Computed values

We ran r2SCAN+rVV10 on PbSnO3 (lead metastannate) in Cmcm, no. 63 and found that its volume is 14 Å³/atom. Experimentally, PbSnO3 (Fd-3m) has a volume of 15.39 Å³/atom (diffraction).
We ran PET-MAD-S 1.6 (machine-learned potential) on Y2Sc5InN8 in P4/mmm (remark: without LO-TO splitting) and found that its top zone-centre optical mode is 625 1/cm.
When TaN (tantalum mononitride) in P63/mmc, no. 194 is calculated with DFT-PBE, the min. optical phonon freq. at Γ (imag. as negative) is 114.3 1/cm.
We ran MACE-MPA-0 (machine-learned potential) on L10 PdZn (uniaxial [100] strain of +2%) (remark: without LO-TO splitting) and found that its top zone-centre optical mode is 173 1/cm.
When rhombohedral aluminium fluoride is calculated with GW (G0W0 from PBE), the theoretical bandgap is 12.5 eV. In the lab, it shows a band gap of 11.0 eV (approximate value).
When Na2HCl in R-3m (-1.6% biaxial strain in the (0001) plane) is calculated with DFT (r2SCAN), the theoretical bandgap is 4.7 eV.
When HfTa2C3 in P-3m1, no. 164 is calculated with WC, the formation energy per atom is -0.9 eV/atom.
We ran PET-OMAD-S (machine-learned potential) on HfZrSi2 in Pmn21 and found that its volume is 17 Å³/atom.
We ran DFT-PBEsol on Co3Al in Immm, no. 71 (remark: doubtful: it includes the strain energy of another functional's geometry) and found that its formation energy per atom is -0.2 eV/atom.
When face-centered cubic tin is calculated with DFT-PBEsol, the DOS near EF (about ±0.2 eV) is 0.527 states/eV per atom and the average Fermi velocity is 15.14 10⁵ m/s.
We ran DFT-PBEsol on Si6C in R3m (-0.75% uniaxial strain along [11-20]) and found that its DOS near EF (about ±0.4 eV) is 0.117 states/eV per atom, its ΔE vs. the undeformed cell is 0.381 meV/atom and its σ (uniaxial, tension positive) is -0.942 GPa.
We ran DFT-PBE on CeNiSi2 in Cmcm, no. 63 (biaxial ε∥ = -1%, (001) plane) and found that its DOS near EF (about ±0.2 eV) is 1.140 states/eV per atom, its ΔE vs. the undeformed cell is 2.608 meV/atom and its mean in-plane stress (negative in compression) is -2.502 GPa.
We ran PET-MAD-S 1.6 (machine-learned potential) on CdO in Fm-3m and found that its compression modulus is 148 GPa. When it is measured, the bulk modulus is 140 GPa.
We ran DFT-PBE on KNiFeAs2 in I-4m2 and found that its formation energy per atom is -0.4 eV/atom.
When TiTa2NbN4 in P2/m, no. 10 (lattice parameters set to ZrTa2NbN4 values) is calculated with PW91, the DOS near EF (about ±0.2 eV) is 0.467 states/eV per atom.
When MgSiO3 (magnesium metasilicate) in R3c, no. 161 is calculated with MACE-MPA-0 (machine-learned potential), the volume is 9 Å³/atom. When MgSiO3 (Pbca) is measured, the volume is 10.39 Å³/atom (diffraction).
We ran DFT-PBEsol on ThSi (thorium monosilicide) in P63/mmc, no. 194 (NiAs-type starting geometry) and found that its formation energy per atom is -0.3 eV/atom. As measured, ThSi (Pnma) has a formation enthalpy of -0.653 eV/atom (298 K).
We ran DFT (LDA) on Na2ZnHfO4 in C2/m, no. 12 and found that its electron effective mass m* is 0.37 mₑ.
When Sr4Co6SO16 in Fmm2 is calculated with PBE+U, the largest on-site spin moment is 2.940 Bohr magnetons.
When La2Pt3Pd3 in P-4m2, no. 115 (biaxial ε∥ = -2%, (100) plane) is calculated with DFT (LDA) (remark: doubtful), the DOS near EF (about ±0.2 eV) is 0.413 states/eV per atom.
When Zn2Hg2SeTe3 in Cm, no. 8 is calculated with DFT-PBE, the average distance from the Zn site to its 4 nearest neighbors is 2.677 Å.
When Ti2NbAlC2 in P3m1, no. 156 (under 6 GPa) is calculated with DFT-PBE, the length of lattice vector a is 3.076 Å, the c lattice constant is 18.48 Å, the volumetric mass density is 5.258 g/cc, the average nearest-neighbor distance is 2.230 Å, the shortest center-to-vertex distance in the Al coordination polyhedron is 2.820 Å and the longest center-to-vertex distance in the Al coordination polyhedron is 3.076 Å.
When PdIrGe in P4/nmm, no. 129 is calculated with SevenNet-l3i5 (machine-learned potential), the G_Hill is 17.99 GPa, the E_VRH is 51.77 GPa, the C11 is 170.6 GPa, the C12 is 100.0 GPa, the C13 is 124.7 GPa and the C33 is 296.5 GPa.
We ran DFT-PBEsol on zinc-blende boron phosphide in F-43m, no. 216 and found that its formation energy per atom is -0.4 eV/atom. In the lab, BP (F-43m) shows a formation enthalpy of -115 kJ/mol (give or take 0.024, from β-rhombohedral boron and white phosphorus, at 298 K, by fluorine combustion calorimetry).
When ScZrCo4 in F-43m is calculated with DFT-PBEsol, the length of lattice vector a is 6.766 Å, the volumetric mass density is 7.976 g/cc and the average nearest-neighbor distance is 2.524 Å.
When K2Pb2Se5 in C2/c is calculated with PET-OMat-S (machine-learned potential), the volume is 31 Å³/atom.
When Mg2ScAl3O8 in R-3m, no. 166 is calculated with MACE-MPA-0 (machine-learned potential), the compression modulus is 172 GPa.
When CdNiO2 in R-3m, no. 166 is calculated with PET-OMat-S (machine-learned potential), the C44 is 57.96 GPa.
We ran DFT-PBEsol on tetragonal PTO and found that its energy relative to the Pm-3m phase is -15.90 meV/atom.
We ran DFT-PBE on CoPd5Ge2Si in Pm, no. 6 and found that its volume is 15 Å³/atom.
We ran PET-MAD-S 1.6+D3(BJ) (machine-learned potential) on BiSb3S2Te4 in Cm (remark: without LO-TO splitting) and found that its top zone-centre optical mode is 231 1/cm.
We ran PET-OMat-S (machine-learned potential) on tetragonal strontium dicarbide (under uniaxial strain of +3% in the [001] direction, other dimensions fixed) and found that its min. optical phonon freq. at Γ (imag. as negative) is 175.9 1/cm.